Computed values

When GaAlO3 (alloy, R-3c) is measured, the band gap is 6.45 eV (film, XPS energy-loss onset). We ran HSE06@PBE on monoclinic GaAlO3 and found that its calculated energy gap is 4.8 eV.